Computed values

At the DFT-r2SCAN level, tetragonal InLiO (P-42m, tetragonal) shows a DOS near E_F (about ±0.4 eV) of 0.246 states/eV per atom.
At the DFT-PBE level, monoclinic In2GaN3 (Cm, monoclinic) (+2.4% uniaxial strain along [001]) shows an E_strain of 4.116 meV per atom and a σ_uniaxial (tensile > 0) of 3.813 GPa.
According to EAM (force field), monoclinic Fe3Co3PtNi5 (Pm, monoclinic) (+2.4% uniaxial strain along [001]) has a volume per atom of 11 Å³/atom.
In experiments on unstrained SrTiO3 (Pm-3m), the volume is 11.85 Å³/atom (diffraction). At the SevenNet-l3i5 (machine-learned potential) level, cubic SrTiO3 (Pm-3m) (+0.8% biaxial strain in the (001) plane) shows a volume per atom of 12 Å³/atom.